First-principles data

formula; symmetry; system; functional; result
Co3IrPt4; P-3m1; -; r2SCAN; total magnetic moment per atom 0.00 μB per atom
Co7Si6Ti4; Im-3m; -; r2SCAN; "crystallographic density Dx 6.25 g/cc; energy relative to competing phases 20 meV per atom; cohesive energy Ec 5.35 eV/atom; DOS at EF 0.59 per eV per atom"
DyCo2B2; I4/mmm; (105) surface, no spin; r2SCAN; workfunction 3.33 eV
potassium metagallate; I-42d; -; r2SCAN; total magnetic moment per atom 0.00 μB per atom
In7Ga5O18; Cm; -; the study of doping limits (r2SCAN, against HSE06's band edges); "p-type doping limit relative to the valence band maximum 1.29 eV; E_CBM − E_pin for n-type doping -1.72 eV"
As4CoFe4; I4/m; -; r2SCAN; "crystallographic density Dx 7.20 g/cc; cohesive energy Ec 3.92 eV/atom; DOS at EF 0.396 per eV per atom"
CaCs2I4; I4/mmm; -; r2SCAN; formation energy -1.83 eV/atom
Mg2MnN2; Ibam; -; r2SCAN+rVV10; "crystallographic density Dx 3.59 g/cc; energy relative to competing phases 177 meV per atom; cohesive energy Ec 4.03 eV/atom"
As42MoOsRe16; Cm; -; r2SCAN+rVV10; V/N 16.9 A^3/atom
MoN3TiV; P2_1/m; -; r2SCAN; total magnetic moment per atom 0.00 μB per atom
Mg2Y; Fd-3m; -; r2SCAN; "crystallographic density Dx 2.93 g/cc; energy relative to competing phases -9 meV per atom; cohesive energy Ec 2.63 eV/atom; DOS at EF 0.95 per eV per atom"
CaO6SiTe; P-6c2; -; a hybrid's calculation of manganese's light (HSE06 ΔSCF on r2SCAN+U's structure, scaled to measurement); Mn²⁺ photoluminescence (PL) energy 2.19 eV